First-principles data

## Sr2Cu2Zn (C2/m)
HISS results
cell volume per atom: 25.9 Å^3/atom

## tetragonal PtCo2W (I-4m2)
EAM (force field) results
cell volume per atom: 13.4 Å^3/atom

## monoclinic NiIrY2 (P2_1/m)
r2SCAN+rVV10 results
cell volume per atom: 20.6 Å^3/atom

## monoclinic ordered GeSe0.25S0.75 (Pm)
GGA-PBEsol results
cell volume per atom: 19.9 Å^3/atom

## monoclinic ordered SrBiO2Br0.5Cl0.5 (Pm)
MACE-MPA-0 (machine-learned potential) results
cell volume per atom: 23.2 Å^3/atom

## triclinic ordered Sn0.25Si0.75STe (P1)
r2SCAN+D3(BJ) results
cell volume per atom: 30.3 Å^3/atom

## orthorhombic AgSr2 (Pnma)
GGA-PBEsol results
cell volume per atom: 36.2 Å^3/atom

## tetragonal NbYO4 (I4_1/amd)
PET-MAD-S 1.6 (machine-learned potential) results
cell volume per atom: 14.5 Å^3/atom
experiment: NbYO4 (C2/c): volume = 12.36 Å³/atom (diffraction)

## cubic PbCo2Mn (Fm-3m)
PET-OMat-S (machine-learned potential) results
cell volume per atom: 14.1 Å^3/atom

## BaIrAl4 (Pmma)
PET-OMat-S (machine-learned potential) results
cell volume per atom: 21.7 Å^3/atom

## tetragonal Al2RhRu (P4/mmm)
BLYP results
cell volume per atom: 14.2 Å^3/atom

## triclinic ordered MgSn0.75Ge0.25N2 (P1)
HSE06 hybrid DFT results
cell volume per atom: 13.3 Å^3/atom

## HfVSi (Fmmm)
r2SCAN meta-GGA results
cell volume per atom: 15.8 Å^3/atom

## orthorhombic CdP2
SevenNet-l3i5 (machine-learned potential) results
cell volume per atom: 24.0 Å^3/atom
experiment: volume = 23.07 Å³/atom (diffraction)

## Hf3NbAl2C2 (P3m1)
r2SCAN meta-GGA results
cell volume per atom: 16.0 Å^3/atom

## trigonal RuV2 (P-3m1)
r2SCAN+D3(BJ)-ATM+SOC results
cell volume per atom: 13.1 Å^3/atom

## monoclinic Cu4Zn (C2/m)
r2SCAN meta-GGA results
cell volume per atom: 11.9 Å^3/atom

## tetragonal Al8Cu (I4/mmm)
r2SCAN meta-GGA results
cell volume per atom: 15.4 Å^3/atom

## WCoNi2 (I4/mmm)
r2SCAN meta-GGA results
cell volume per atom: 11.5 Å^3/atom

## monoclinic Pd2Pt3Fe4 (C2/m)
r2SCAN meta-GGA results
cell volume per atom: 14.0 Å^3/atom

## tetragonal RuBaP (P4/nmm)
r2SCAN meta-GGA results
cell volume per atom: 27.4 Å^3/atom

## InAl2As2Sb (Cm)
r2SCAN+rVV10 results
cell volume per atom: 26.4 Å^3/atom

## Mg4SnSe5 (Imm2)
GGA-PBEsol results
cell volume per atom: 28.0 Å^3/atom

## Mg2Pb2TeSSe2 (P-1)
r2SCAN meta-GGA results
cell volume per atom: 25.7 Å^3/atom